First-principles data

PBE predicts that a tin substitutional on gallium (site 2 of 4) in Al₂Ga₄As₅N (space group Pm) (1 in every 8 substituted) (remark: doubtful: it includes the strain energy of another functional's geometry) has a substitution energy of 0.99 eV.
PET-MAD-S 1.6 (machine-learned potential) gives the Ga₂InAs₃(100) surface (space group Imm2) (8.2 Å thick film) a surface energy of 0.61 J/m2.
PBE predicts that LiMg2Ga (space group Fm-3m) (remark: doubtful) has a lattice constant a of 6.693 Å. Experimentally, it has a = 6.569 Å (diffraction).
RPBE predicts that a tin substitutional on titanium in rhombohedral TiBaO₃ (space group R3m) (1 in every 7 substituted) (remark: doubtful: it includes the strain energy of another functional's geometry) has a substitution energy of 5.35 eV.
PET-OMAD-S (machine-learned potential) gives a (100)-oriented surface of VO₂(R) (6.9 Å thick film) a surface energy of 0.74 J/m2.
PET-MAD-S 1.6 (machine-learned potential) predicts that GaScAs₂ (space group P3m1) has a volume of 25.7 Å³/atom.
PET-MAD-S 1.6 (machine-learned potential) gives Ag₃Cl₂F (space group I4/mmm) a formation energy of -0.81 eV/atom.
PBE+D3(BJ) gives BiSbSe₃ (space group R3m) a volume of 27.1 Å³/atom.
PBEsol gives InSc₂N₃ (space group P3̄m1) a formation energy of -1.32 eV/atom.
r²SCAN predicts that neutral interstitial nitrogen in B2 AlNi (space group Pm3̄m) (Al-rich case, periodic cell with 32 atoms) has a formation energy of 1.74 eV.
r²SCAN predicts that delafossite CuLaO₂ (space group R3̄m) has a lattice constant a of 3.845 Å, a lattice constant c of 16.95 Å, a density of 5.383 g/cm³, a mean distance to the nearest neighbour of 1.964 Å and a shortest distance between two atoms of 1.804 Å. Experiment gives it a = 3.833, c = 17.092 Å (delafossite).
PBEsol gives the PdSeS(001) surface (space group P2₁/c) (5.8 Å thick film) a surface energy of 0.41 J/m2.
PBE gives the YBaAs(100) surface (space group I4/mmm) (8.9 Å thick film) a mean distance to the nearest neighbour of 3.089 Å, a distance between the film's outermost nuclei of 11.65 Å and a shortest distance between two atoms of 2.779 Å.
PBE gives neutral silicon on the germanium site in GeSi₅ (space group Imm2) (Si-rich case, periodic cell with 30 atoms) (remark: doubtful: it includes the strain energy of another functional's geometry) a formation energy of -0.01 eV.
LDA gives the neutral germanium self-interstitial in Ge₂InSbSe₅ (space group P3m1) (supercell size: 36 atoms) a computed gap between filled and empty levels of 0.000 eV.
PW91 predicts that a nitrogen substitutional on oxygen (5-fold site) in Ti₂SrBaO₆ (space group R3m) (x_N = 16.7%) has a net spin moment of the cell of 1 μB and a largest spin moment on one atom of 0.560 μB.
PBEsol predicts that Ca6SiGeO2 (space group Imm2) has a mean distance from Si to its 12 nearest neighbours of 3.303 Å.
GFN1-xTB (tight binding) gives a neutral silicon monovacancy (next to 4 Si) in Si₃C (space group P4̄m2) (supercell size: 32 atoms) a density of states within about 0.4 eV of the Fermi level of 0.085 states/eV per atom.
PBEsol gives Si5Ge3 (space group P1) a lattice constant a of 3.911 Å, a lattice constant b of 6.438 Å and a lattice constant c of 7.304 Å.
PBE+D3(BJ) predicts that a sheet of GaSe (space group P-6m2) (1 layer) has a mean distance to the nearest neighbour of 2.463 Å, a height between the outermost atoms of 4.816 Å and a lattice constant a of 3.771 Å.
SevenNet-l3i5 (machine-learned potential) gives Li4Ge4TaNb3O20 (space group Pm) a volume of 12.8 Å³/atom.
PBE+D3(BJ) gives GaAlTeSe (space group Pm) a volume of 27.2 Å³/atom.
PBE predicts that Zn₄Cd₄SbSe₅Te₂ (space group Pmm2) (large pair separation) has a shortest distance between the two Sb atoms of 6.341 Å.
PET-OMat-S (machine-learned potential) gives Nb₂LiNaO₆ (space group R3) a volume of 12.6 Å³/atom.
WC predicts that a sheet of HfZrSe4 (space group C2/m) (1 layer) has an ionization energy of 5.51 eV.
r2SCAN+rVV10 predicts that a neutral sulfur monovacancy (site 1 of 3) in Mo₄S₃Se₄Te (space group P3m1) (supercell size: 48 atoms) (remark: doubtful) has a net spin moment of the cell of 0.148 μB and a largest spin moment on one atom of 0.042 μB.
r²SCAN gives an oxygen substitutional on nitrogen (site 1 of 6) in W₅TaN₆ (space group P3m1) (x_O = 16.7%) a lattice constant a of 2.910 Å, a lattice constant c of 19.51 Å, a mean distance from the doped site to its 4 nearest neighbours of 2.140 Å and a change in volume per atom of -0.309 %.
r²SCAN gives the wurtzite AlAs(101̄0) surface (7.0 Å thick film) a surface energy of 0.75 J/m2.
r2SCAN+D3(BJ) gives a sheet of Sb4SSe3Te2 (space group Cm) (1 layer) a cleavage energy of 0.35 J/m2.
PBEsol gives Pb₂Sn₂SeS₃ (space group I4/mmm) a formation energy of -0.49 eV/atom.
PBE predicts that the rocksalt LiI(110) surface (17.0 Å thick film) has an ionization energy of 5.91 eV. When LiI (Fm-3m) is measured, the ionisation energy is 7.3 eV (photoemission threshold).
LDA gives the CaB₆(110) surface (space group Pm3̄m) (14.7 Å thick film) (remark: doubtful: it includes the strain energy of another functional's geometry) a surface energy of 3.23 J/m2.